At the r²SCAN level, Rb4SeS5 [Cm] (remark: without LO-TO splitting) shows a highest Γ-point phonon frequency of 459 cm^-1. At the HSE12 level, NbOsBi [F-43m] (remark: without LO-TO splitting) shows a highest Γ-point phonon frequency of 188 cm^-1. At the SevenNet-0 (machine-learned potential) level, AuPd₂V [P4/mmm] (uniaxial [100] strain of -1.5%) (remark: without LO-TO splitting) shows a highest Γ-point phonon frequency of 229 cm^-1. At the SevenNet-l3i5 (machine-learned potential) level, TiWSi₃C₅ [P3m1] (remark: without LO-TO splitting) shows a highest Γ-point phonon frequency of 816 cm^-1. According to PBEsol, LaRbSe₂ [R3̄m] (remark: without LO-TO splitting) has a highest Γ-point phonon frequency of 164 cm^-1. According to PET-OMAD-S+D3(BJ) (machine-learned potential), Cd₃STe₂ [Imm2] (remark: without LO-TO splitting) has a highest Γ-point phonon frequency of 280 cm^-1. At the GFN1-xTB (tight binding) level, ordered Sn₀.₁₂₅Ge₀.₇₅Si₀.₁₂₅ [P3m1] (remark: without LO-TO splitting) shows a highest Γ-point phonon frequency of 310 cm^-1. According to HSE06, PtMgCaGe₂ [I4̄m2] (remark: without LO-TO splitting) has a highest Γ-point phonon frequency of 300 cm^-1. In experiments on unstrained CuO (monoclinic tenorite, C2/c), the highest zone-centre phonon is 633.5 cm⁻¹ (powder, in situ Raman). At the MACE-MPA-0 (machine-learned potential) level, zinc-blende CuO (uniaxial [110] strain of +1.2%) (remark: without LO-TO splitting) shows a highest Γ-point phonon frequency of 301 cm^-1. At the MACE-MPA-0 (machine-learned potential) level, Mg3Nb2O8 [C2/m] (-3% uniaxial strain along [001]) (remark: without LO-TO splitting) shows a highest Γ-point phonon frequency of 803 cm^-1. At the vdW-DF2 level, Al2NP [R3m] (remark: without LO-TO splitting) shows a highest Γ-point phonon frequency of 612 cm^-1. According to HSE12, TaZrSi [I4/mmm] (+4.5% shear deformation between [001] and [100]) (remark: without LO-TO splitting) has a highest Γ-point phonon frequency of 364 cm^-1. According to PBEsol, Ga₃Al₂BP₆ [Pmm2] (remark: without LO-TO splitting) has a highest Γ-point phonon frequency of 622 cm^-1. According to rVV10, Kr [P6₃/mmc] (remark: without LO-TO splitting) has a highest Γ-point phonon frequency of 63 cm^-1. According to PBEsol, ordered PbSnSeS₀.₅Te₀.₅ [Cm] (+3% biaxial strain in (001), no Poisson relaxation) (remark: without LO-TO splitting) has a highest Γ-point phonon frequency of 167 cm^-1. At the PET-MAD-S 1.6 (machine-learned potential) level, PbTi₈Ge₃ [Imm2] (at 2.5 GPa) (remark: without LO-TO splitting) shows a highest Γ-point phonon frequency of 310 cm^-1.